First-principles data

compound & space group & system & experiment & theory & remark & result \\
\hline
monoclinic Cd4HfSnO8 & P2/m, no. 10 & +0.5% equibiaxial strain in (010) & - & MACE-MPA-0 (machine-learned potential) & - & total energy per atom referenced to zero strain 0.529 meV per atom; average in-plane stress (tensile positive) 1.265 GPa \\
4H-germanium & P6_3/mmc, no. 194 & +4.5% equibiaxial strain in (0001) & - & GFN1-xTB (tight binding) & - & computed energy gap 0.00 eV \\
TiVSi & R3m & - & - & r2SCAN & - & computed energy gap 0.00 eV \\
orthorhombic W2Mo & Fmmm, no. 69 & - & - & PET-OMat-S (machine-learned potential) & - & volume 16.0 Å³/atom \\
monoclinic cadmium metasilicate & C2/m, no. 12 & -3% equibiaxial strain in (100) & unstrained CdSiO3 (P21/c): volume = 12.62 Å³/atom (293 K, diffraction) & MACE-MPA-0 (machine-learned potential) & - & volume 12.3 Å³/atom \\
tetragonal copper(I) fluoride & I4/mmm, no. 139 & - & - & LAK & - & net magnetic moment μ 0.04 μB per atom \\
MnZn3 & Pm-3m & - & - & MACE-MPA-0 (machine-learned potential) & not the ground state & formation energy from the elements -0.04 eV atom⁻¹ \\
monoclinic In2GaAlP4 & Pm, no. 6 & - & - & PBE+D3(BJ) & doubtful: it includes the strain energy of another functional's geometry & formation energy from the elements -0.34 eV atom⁻¹ \\
trigonal MgCd2Te3 & P3m1, no. 156 & +1.2% axial strain in the [11-20] direction & - & HSE06@PBE & - & computed energy gap 1.76 eV \\
orthorhombic TaW2MoP4 & Amm2, no. 38 & - & - & PET-OMat-S (machine-learned potential) & - & formation energy from the elements -0.60 eV atom⁻¹ \\
monoclinic SiSI2 & C2/m, no. 12 & - & - & rVV10 & - & minimum first-shell coordination distance d_min of S 2.073 Å; first-shell S bond distance (max.) 2.073 Å \\
orthorhombic HfZr3O8 & Pmm2, no. 25 & - & - & HSE06@PBE & - & computed energy gap 6.16 eV \\
rhombohedral cesium oxide & R-3m, no. 166 & uniaxial [1-100] strain of +3%, laterally clamped & unstrained Cs2O (R-3m): smallest direct gap = 2.2 eV (powder, 4.2 K, optical absorption) & mBJ & - & computed Eg (direct) 3.301 eV \\
Cu3HgC & Pm-3m & - & - & MACE-MPA-0 (machine-learned potential) & - & Hill shear modulus 31.89 GPa; VRH Young's modulus 87.73 GPa; c11 192.1 GPa; c12 80.24 GPa; c44 21.49 GPa \\
trigonal Mg4H2O5 & P-3m1, no. 164 & +0.5% axial strain in the [1-100] direction & - & PBE+D3(BJ) & - & cell parameter a 3.039 Å; c-axis length 11.91 Å; crystallographic density Dx 3.133 g/cm3; nearest-neighbor distance averaged over all atoms 1.694 Å; minimum first-shell coordination distance d_min of Mg 2.048 Å; first-shell Mg bond distance (max.) 2.140 Å \\
trigonal Hf2Se3Te & P3m1, no. 156 & constrained to the Pt2Se3Te lattice & - & LDA & - & computed energy gap 0.00 eV \\